Simulation summary

α-quartz SiO2 in P3221, +3% uniaxial strain along [1-100], other dimensions held by PBEsol → calculated smallest valence-to-conduction band gap at the same k-point 5.898 eV; vs lab value: unstrained SiO2 (P42/mnm): optical gap = 8.75 eV (single crystal, 290 K, optical absorption threshold)
cubic Li$_2$AgAl in Fm-3m by PBE → lowest optical phonon frequency at Γ (imaginary shown as negative) 127.4 cm^-1
K4PbI6 in Pbam by PBEsol → longest Pb bond length in the first coordination shell 3.219 Å
monoclinic ordered Sn$_{0.5}$Ge$_{0.5}$Se$_2$ in P2$_1$/c, -0.8% [010] uniaxial strain by LDA → volume per atom 24.7 A^3/atom
orthorhombic ordered CeAlGe$_{0.5}$Si$_{0.5}$ in Imm2, +2% uniaxial deformation along [001], cell otherwise fixed by MACE-MPA-0 (machine-learned potential) → strain energy per atom 4.383 meV atom⁻¹, σ$_{uniaxial}$ (tensile > 0) 3.129 GPa
tetragonal ordered In$_{0.5}$Ga$_{0.5}$P in P-4m2 by GFN1-xTB (tight binding) → bulk modulus B$_0$ 72 GPa
Cd3ZnTe4 in P-43m by PBEsol → Poisson's ratio (Hill) 0.335, longitudinal wave velocity of the polycrystalline aggregate 3.346 km s⁻¹, polycrystalline transverse sound velocity 1.668 km s⁻¹, Debye temperature from elastic constants 174.5 K
trigonal Pr$_2$O$_3$ in P-3m1, -0.5% [0001] uniaxial strain by HSE06 → largest atomic spin magnetic moment 1.892 μB
trigonal ZrSn$_2$S$_4$Se$_2$ in P3m1 by PET-OMat-S+D3(BJ) (machine-learned potential) → volume per atom 23.2 A^3/atom
hcp Cu in P6$_3$/mmc by RPBE (remark: without LO-TO splitting) → highest optical phonon frequency at Γ 228 cm^-1
trigonal Y$_2$Ge$_2$O$_5$ in P-3m1, at the lattice parameters of Sc$_2$Ge$_2$O$_5$ by PBEsol0 → calculated smallest valence-to-conduction band gap at the same k-point 2.375 eV
rhombohedral AlCu in R-3m by PBE → ρ 5.366 g cm⁻³, average nearest-neighbour interatomic distance 2.569 Å, lattice parameter along the a axis 2.787 Å, length of lattice vector c 24.99 Å, mean bond length between the Al site and its 12 nearest neighbours 2.741 Å; vs lab value: AlCu (η, C2/m): density = 5.31 g/cm³
hexagonal TaTiN$_2$ in P-6m2 by MACE-MPA-0 (machine-learned potential) → arithmetic mean of the Voigt and Reuss shear moduli 126.5 GPa, polycrystalline Young's modulus (Hill) 333.9 GPa, C$_{11}$ 606.5 GPa, C$_{12}$ 208.4 GPa, C$_{13}$ 121.3 GPa, C$_{33}$ 667.4 GPa
orthorhombic NbRuCo$_2$ in Pmm2, +0.5% [100] uniaxial strain by PBE → DOS within ~0.4 eV of E$_F$ 1.145 states/eV per atom, strain energy per atom 0.158 meV atom⁻¹, σ$_{uniaxial}$ (tensile > 0) 0.885 GPa
monoclinic ordered Ga$_{0.5}$Al$_{0.5}$As$_{0.875}$Sb$_{0.125}$ in Pm, -3% [001] uniaxial strain by PBE+D4 → calculated band gap 0.50 eV
rhombohedral MnCoSn$_2$O$_6$ in R3, -3.6% (0001) biaxial strain, out-of-plane dimension fixed by PBEsol → DOS within ~0.2 eV of E$_F$ 0.565 states/eV per atom, spin polarization near E$_F$ 97.01 %, largest atomic spin magnetic moment 4.081 μB, strain energy per atom 42.71 meV atom⁻¹, mean in-plane normal stress in the tension-positive convention -17.45 GPa
cubic NaLaSn$_2$O$_6$ in Fm-3m by LDA (remark: doubtful) → directionally averaged hole effective mass (harmonic mean) 1.138 m0
orthorhombic TaW$_2$MoSe$_8$ in Pmm2, under biaxial strain of +1% in the (010) plane by GFN1-xTB (tight binding) → DOS within ~0.4 eV of E$_F$ 0.287 states/eV per atom, strain energy per atom 2.148 meV atom⁻¹, mean in-plane normal stress in the tension-positive convention 1.796 GPa
orthorhombic MnTe in Cmc2$_1$ by HSE06 → total magnetic moment per atom 0.00 μ_B/atom
monoclinic ordered WS$_{1.25}$Se$_{0.75}$ in Cm, ordering with Cm symmetry, 40% of pairs unlike by PBE (remark: doubtful: it includes the strain energy of another functional's geometry) → formation energy -0.73 eV per atom
trigonal Co$_5$PdNi$_4$ in P3m1 by PBEsol → lattice parameter along the a axis 2.503 Å, length of lattice vector c 20.09 Å, ρ 9.688 g cm⁻³, average nearest-neighbour interatomic distance 2.433 Å, minimum distance from Ni to its nearest neighbors 2.419 Å, longest Ni bond length in the first coordination shell 2.648 Å
Fe2CoPtNi4 in Pmmm, +0.75% shear strain between [100] and [010] by PBEsol → average nearest-neighbour interatomic distance 2.463 Å, minimum distance from Pt to its nearest neighbors 2.520 Å, longest Pt bond length in the first coordination shell 2.583 Å
tetragonal MgYLuO$_4$ in I4mm by HSE06 → calculated band gap 4.73 eV
NbWS$_2$Se$_2$, freestanding sheet, isotropic in-plane strain of -0.75% by PBE → DOS within ~0.2 eV of E$_F$ 0.577 states/eV per atom, strain energy per atom 1.141 meV atom⁻¹, average in-plane stress σ$_{2D}$ (+ tensile, − compressive) -0.663 N/m